We ran HISS on the (11-20) surface plane of CsHgInCl6 (space group P312) (13.5 Å thick film) and found that its electron affinity χ is 3.75 eV.
When the (100) surface of Sn4PSe3 (space group I4/mmm) (5.8 Å film) is calculated with HISS, the calculated band gap is 0.00 eV.
We ran hybrid DFT (HSE06) on Pd5Zn (space group P-62m) and found that its N(E) within ~0.4 eV of EF is 0.905 states/eV per atom.
We ran r2SCAN+D3(BJ) on Sc2Sb2Se3S3 (space group Pm) and found that its effective mass of electrons is 0.71 m_e.
We ran hybrid DFT (HSE06) on a slab model of the (010) surface of Fe2PVO7 (film thickness ca. 8 Å, Miller–Bravais indices {11-20} in the hexagonal parent, Se substitution at the outermost O positions) and found that its calculated band gap is 1.16 eV.
We ran DFT (PBEsol) on Sc5BiSe4 (space group Immm) and found that its Debye temperature ΘD from the average sound velocity is 317.3 K.
When Al3InGe4O14 (space group R-3m) is calculated with DFT (PBEsol), the formation energy from the elements is -2.01 eV per atom.
When TaPt2Se5Te (space group Cm) is calculated with r2SCAN+D3(BJ), the a-axis lattice constant is 13.50 Å, the unit-cell edge length b is 3.638 Å and the unit-cell parameter c is 8.536 Å.
We ran DFT (PBEsol) on Ti_{Fe} in diiron boride (space group I4/mcm) (on 1 of 16 sublattice sites) and found that its N(E) within ~0.4 eV of EF is 0.870 states/eV per atom, its spin polarization P close to the Fermi level is -7.33 %, its net spin magnetization integrated over the cell is 22.3 Bohr magnetons and its maximum local spin moment is 1.824 Bohr magnetons.
We ran OFR2 on CoNi2RuCu3 (space group Imm2) and found that its N(E) within ~0.4 eV of EF is 1.071 states/eV per atom, its spin polarization P close to the Fermi level is -39.75 % and its maximum local spin moment is 1.757 Bohr magnetons.
We ran PET-MAD-S 1.6 (machine-learned potential) on Mg3RhAl3Si2 (space group P-62m) (remark: without LO-TO splitting) and found that its highest-frequency Γ mode without LO–TO splitting is 348 cm⁻¹.
In experiments on Zn2NF (phase not stated), the band gap is 2.8 eV. We ran DFT (PBEsol) on zinc nitride fluoride (space group Fddd) (remark: doubtful: it relaxed to a cell whose proportions differ from the given one's by over 8%) and found that its calculated band gap is 0.34 eV.
When neutral Rh_{Hf} in Hf2V3Rh (space group R-3m) (24-atom cell, μi = μi(pure element)) is calculated with hybrid DFT (HSE06) (remark: doubtful: it includes the strain energy of another functional's geometry), the energy of formation is 0.88 eV.
When Sr2AuAsO6 (space group C2/m) is calculated with RS-DDH, the calculated band gap is 3.54 eV.
We ran LAK on Sc4Pd4SnPb (space group P4/m) (remark: doubtful: it includes the strain energy of another functional's geometry) and found that its formation energy from the elements is -0.71 eV per atom.
When Ca_{La} in LiLa2FeO6 (space group R-3) (on 1 of 8 sublattice sites) is calculated with DFT (PBEsol) (remark: not the ground state), the calculated widest DOS gap near the Fermi level EF is 0.597 eV and the calculated energy of the lowest unoccupied state relative to the highest occupied state is 0.000 eV.
We ran HSE06+D3(BJ) on HfTiS2Se2 (space group P2/m) and found that its bulk modulus is 46 GPa.
As measured, YTaO4 (C2/c) has an optical gap of 5.0 eV (single crystal, absorption edge from Tauc plots of polarized transmittance). We ran mBJ on M-type yttrium tantalate and found that its calculated widest DOS gap near the Fermi level EF is 5.369 eV and its calculated energy of the lowest unoccupied state relative to the highest occupied state is 5.369 eV.
When a neutral Bi vacancy in InSnBi (space group P3m1) (27-atom cell, from the pure elements) is calculated with DFT (r2SCAN), the energy of formation is -0.49 eV.
We ran DFT (PBEsol) on As substituting for Se (next to 4 Zn) in CdZn7S6Se2 (space group P1) (1 in 4) and found that its calculated widest DOS gap near the Fermi level EF is 1.079 eV and its calculated energy of the lowest unoccupied state relative to the highest occupied state is 0.000 eV.
We ran r2SCAN+D3(BJ) on CuSbSeTe (space group C2/m) and found that its effective mass of electrons is 0.14 m_e.
We ran BEEF-vdW on OsOCl2 (space group Immm) and found that its N(E) within ~0.2 eV of EF is 0.227 states/eV per atom and its Fermi velocity averaged over the Fermi surface is 7.861 10⁵ m/s.
When the (111) surface plane of antifluorite potassium polonide (14.3 Å thick film) is calculated with DFT (PBEsol), the IP is 3.55 eV.
We ran AM05 on S substituting for O (next to 6 Mg) in Mg6MnFeO8 (space group P4/mmm) (1 in 16) and found that its N(E) within ~0.4 eV of EF is 0.219 states/eV per atom, its spin polarization P close to the Fermi level is 92.20 %, its net spin magnetization integrated over the cell is 2 Bohr magnetons and its maximum local spin moment is 4.300 Bohr magnetons.
We ran r2SCAN+rVV10 on the (110) surface plane of Ti2CrIr (space group Fm-3m) (8.6 Å thick film) and found that its N(E) within ~0.2 eV of EF is 0.726 states/eV per atom, its spin polarization P close to the Fermi level is -44.64 % and its maximum local spin moment is 3.614 Bohr magnetons.
We ran r2SCAN+SOC on Li_{Cu} in L10 AuCu (on 1 of 16 sublattice sites) and found that its N(E) within ~0.4 eV of EF is 0.289 states/eV per atom.
We ran DFT (PBEsol) on a 2D sheet of chromium(III) chloride and found that its calculated band gap is 1.76 eV.
When Co3Pd2 (space group P-6m2) is calculated with DFT (PBEsol), the a-axis lattice constant is 2.612 Å and the unit-cell parameter c is 20.80 Å.
When neutral V_{Si} in Nb2PtSi2 (space group P4/mbm) (simulation box of 30 atoms) is calculated with DFT (PBEsol), the N(E) within ~0.4 eV of EF is 0.557 states/eV per atom.
We ran MACE-MPA-0 (machine-learned potential) on neutral Cu_{i} in SrCu3O4 (space group Cmmm) (32-atom cell, μi = μi(pure element)) and found that its energy of formation is 0.99 eV.
When neutral Ge_{C} (site 2 of 2) in Ge3Si2C3 (space group Fmm2) (40-atom cell, μi = μi(pure element)) is calculated with DFT (r2SCAN), the energy of formation is 0.45 eV.
We ran HSE12s+SOC on ScZr2NbC4 (space group Imma) and found that its calculated band gap is 0.00 eV.